Calculated properties

| Crystal | Space group | System | Theory | Remark | Result | experiment |
|---|---|---|---|---|---|---|
| InGa₃P₂Sb₂ | #119 | - | SCAN | doubtful: it includes the strain energy of another functional's geometry | energy relative to the ordered Cmm2 structure 11.93 meV per atom | - |
| barium lanthanum magnesium sulfide BaLa₂MgS₅ | #140 | +2% uniaxial strain along [110] | r²SCAN | - | average volume per atom 25.2 A^3/atom | - |
| intermetallic Ag₂Cu₃CoSn₂ | #6 | at 6 GPa | r²SCAN | - | lattice constant a 4.598 Å; b lattice parameter 4.373 Å; c 5.833 Å; ρ_calc 9.949 g cm⁻³; average nearest-neighbour interatomic distance 2.615 Å; shortest Ag–neighbor distance in the first coordination shell 2.616 Å | - |
| CdSnCl6 | P312 | - | WC | - | average volume per atom 24.1 A^3/atom | - |
| scandium aluminum gallium nitride Sc₂AlGaN₄ | #6 | at 20 GPa | GGA-PBEsol | - | harmonic average of the effective mass of holes over crystal directions 0.432 m₀ | - |
| intermetallic Ni₃Co₄Ga | #123 | - | PET-OMat-S (machine-learned potential) | - | lowest q = 0 optical phonon frequency ν_opt (minus sign if imaginary) 125.1 cm^-1 | - |
| WCl₃Br | #12 | - | rev-vdW-DF2 | - | average volume per atom 24.2 A^3/atom | - |
| scandium copper germanide Sc₂CuGe₃ | #187 | - | PET-OMAD-S (machine-learned potential) | - | bulk modulus B0 75 GPa | - |
| YLu2Cu3 | P4/mmm | - | mBEEF | doubtful: it includes the strain energy of another functional's geometry | formation energy per atom -0.32 eV/atom | - |
| HfMo₃Se₂Te₆ | #156 | +2.4% uniaxial strain along [0001], other dimensions held | HSE | - | N(E) within ~0.4 eV of EF 0.128 states/eV per atom | - |
| intermetallic Hf₃IrAg₂Al₃ | #189 | at 12 GPa | DFT-LDA | - | N(E) within ~0.2 eV of EF 0.635 states/eV per atom | - |
| intermetallic MnFeZn₂ | #139 | at 3 GPa | r²SCAN | - | lattice constant a 3.706 Å; ρ_calc 7.852 g cm⁻³; average nearest-neighbour interatomic distance 2.620 Å; average distance from the Fe site to its 12 nearest neighbors 2.624 Å | - |
| HgCdSSe | P3m1 | - | PET-OMat-S (machine-learned potential) | - | VRH shear modulus G 15.58 GPa; Hill-averaged Young's modulus 42.02 GPa; elastic modulus C11 67.83 GPa; elastic modulus C12 38.41 GPa; elastic modulus C13 31.03 GPa; elastic modulus C33 78.96 GPa | - |
| Rh4CoAl5 | P4/mmm | - | SevenNet-0 (machine-learned potential) | - | average volume per atom 13.2 A^3/atom | - |
| CoRh₃Sb₄S₄ | #146 | on the lattice of CoRh3As4S4 | HSE | - | theoretical band gap 1.52 eV | - |
| magnesium cadmium sulfide MgCdS₂ | #115 | - | GLLB-SC | - | electron effective mass 0.27 m₀ | - |
| intermetallic TiZr₆Bi | #147 | - | r²SCAN | - | average volume per atom 22.6 A^3/atom | - |
| S | #14 | -1.2% uniaxial strain along [001] | r²SCAN+D3(BJ) | - | harmonic average of the effective mass of holes over crystal directions 1.195 m₀; strain energy Es 0.201 meV per atom; stress along the uniaxial loading direction (positive for tension) -0.141 GPa | - |
| zinc tin selenide ZnSn₂Se₃ | #139 | on the lattice of CdSn2Se3 | HSE | - | N(E) within ~0.2 eV of EF 0.053 states/eV per atom | - |
| Ba2SrCaTe4 | P2/m | - | N12 | - | average volume per atom 38.1 A^3/atom | - |
| Tl₂MnSiSe₄ | #121 | - | DFT-LDA | - | largest atomic spin magnetic moment 4.352 μ_B | - |
| Sn₅Si₈C | #160 | - | GGA-PBEsol | - | N(E) within ~0.4 eV of EF 0.196 states/eV per atom | - |
| SnClI₃ | #186 | - | B1WC | - | theoretical smallest valence-to-conduction band gap at the same k-point 2.733 eV | - |
| Ca₄Mg₄Si₃Ge | #107 | +1.5% biaxial strain in the (001) plane, other dimensions held | SOGGA11 | - | strain energy Es 2.841 meV per atom; direction-averaged in-plane stress σip (positive for tension) 1.312 GPa | - |
| Pb4HgSe5 | R-3m | - | GGA-PBEsol | doubtful: the gap is so narrow that the bands may be inverted | harmonic average of the effective mass of holes over crystal directions 0.264 m₀ | - |
| intermetallic Nb₆MnMg | #200 | on the lattice of Nb6MnAl | DFT-LDA | doubtful | N(E) within ~0.2 eV of EF 0.662 states/eV per atom | - |
| manganese germanide MnGe | #221 | on the lattice of MnSi | GGA-PBEsol | - | net magnetization 0.00 Bohr magnetons per atom | unstrained MnGe (cubic B20 (FeSi type), P213): saturation moment per atom 1 μB (ceramic, high-field magnetisation) |
| Au2CuBiO4 | P1 | - | GGA-PBEsol | - | ρ_calc 9.536 g cm⁻³; average nearest-neighbour interatomic distance 1.937 Å; lattice constant a 4.393 Å; b lattice parameter 5.761 Å; c 6.000 Å; average distance from the Bi site to its 4 nearest neighbors 2.288 Å | - |
| SrHOF | #186 | +1.5% shear strain between [1-100] and [11-20] | HSE | doubtful | harmonic average of the effective mass of holes over crystal directions 7.822 m₀ | - |
| Ag₂MgGeSe₂Te₂ | #1 | - | GGA-PBEsol | - | theoretical band gap 0.00 eV | - |
| intermetallic Co₂NiCu | #11 | -1.5% uniaxial strain along [100] | GGA-PBEsol | - | longest Co bond length in the first coordination shell 2.498 Å; average strain perpendicular to the loading direction 0.485 % | - |
| NbAu | P4/mmm | - | PET-OMat-S (machine-learned potential) | - | elastic modulus C44 106.5 GPa; ν (Hill average) 0.324; longitudinal wave velocity of the polycrystalline aggregate 4.441 km/s; polycrystalline transverse sound velocity 2.268 km/s; ΘD (elastic) 290.1 K | - |